Computed values

We ran PET-MAD-S 1.6 (machine-learned potential) on strontium copper oxide (SrCuO$_{2}$) in Cmcm and found that its V/N is 14.2 Å3/atom. We ran LAK on bcc Ta and found that its V/N is 19.0 Å3/atom. Measurements on Ta (Im-3m) find a volume of 18.01 Å³/atom (diffraction). We ran MACE-MPA-0 (machine-learned potential) on vanadium chromium germanide (V$_{6}$CrGe) in Pm$\bar{3}$ (uniaxial strain ε = -1.2% along [001]) and found that its strain energy per atom is 1.289 meV per atom and its σ$_{uniaxial}$ (tensile > 0) is -2.694 GPa. We ran PET-OMat-S (machine-learned potential) on strontium oxide (SrO$_{2}$) in Pnma (ε$_{biax}$ = -0.8% in the (001) plane) and found that its V/N is 17.7 Å3/atom. Measurements on unstrained SrO2 (I4/mmm) find a volume of 13.76 Å³/atom (diffraction). When Ta$_{3}$Cu$_{5}$ intermetallic in P4/mmm (ε$_{biax}$ = +2.4% in the (001) plane) is calculated with DFT-PBEsol, the V/N is 13.9 Å3/atom. When Sc$_{4}$PtAu$_{2}$Ga intermetallic in R$\bar{3}$m is calculated with DFT-PBEsol, the V/N is 18.4 Å3/atom. When Au$_{2}$Ag$_{3}$ intermetallic in R$\bar{3}$m is calculated with SevenNet-l3i5 (machine-learned potential) (remark: without LO-TO splitting), the highest phonon wavenumber at q = 0 (without LO–TO splitting) is 144 1/cm. When molybdenum manganese arsenide (MoMnAs) in P$\bar{4}$3m is calculated with DFT (r2SCAN), the density of electronic states g(E) within roughly 0.4 eV on either side of the Fermi level is 0.397 states/eV per atom and the energy relative to the F$\bar{4}$3m ordering is 278.2 meV per atom.